{"compound": "Zn5Cu4Ta", "space_group": "P4/mmm", "method": "r²SCAN", "volume per atom [A^3/atom]": 13.1}
{"compound": "Cd3AgCl8", "space_group": "C2/m", "method": "r2SCAN+rVV10", "electron effective mass m* (in-plane) [m_0]": 2.2, "me* (DOS) [m_0]": 1.7, "effective density of states in the conduction band at 300 K [cm^-3]": 5.4e+19, "gap to the next-higher conduction band in the same spin channel [eV]": 3.38, "effective mass of holes [m_0]": 2.1, "in-plane hole mass [m_0]": 1.9}
{"compound": "ScCuCaTe3", "space_group": "C2/m", "method": "r2SCAN+rVV10", "volume per atom [A^3/atom]": 26.8}
{"compound": "Na2InCO7P", "space_group": "P21/m", "method": "r²SCAN", "hole effective mass along [100] [m_0]": 10}
{"compound": "In2MgSe4", "space_group": "P-42m", "method": "r2SCAN+rVV10 shifted to the HSE06 gap", "calculated absorption threshold measured from the band-gap energy [eV]": 0.05, "absorption threshold for vertical transitions at α = 10 μm⁻¹ [eV]": 3.17, "direct absorption coefficient at 589 nm [per μm]": 0.95, "ideal solar cell efficiency for a 0.5 μm thick absorber with direct absorption only [%]": 19.5}
{"compound": "CoO2", "space_group": "Pnma", "method": "r2SCAN+U shifted to the HSE06 gap", "n∞": 3.14, "optical permittivity ε_opt": 9.85, "optical constant n at 589 nm": 3.99, "long-wavelength birefringence": 0.064, "refractive-index anisotropy at 589 nm": 0.353, "absorption threshold for vertical transitions at α = 1 μm⁻¹ [eV]": 1.83}
{"compound": "N2H10In2B2P4O18", "space_group": "P-1", "method": "r²SCAN", "volume per atom [A^3/atom]": 9.8, "measured": "volume = 9.77 Å³/atom (293 K, diffraction)"}
{"compound": "AuSc4AsSe2", "space_group": "P2/m", "method": "r²SCAN", "mean imaginary part of the interband dielectric function from 800 to 2500 nm": 22}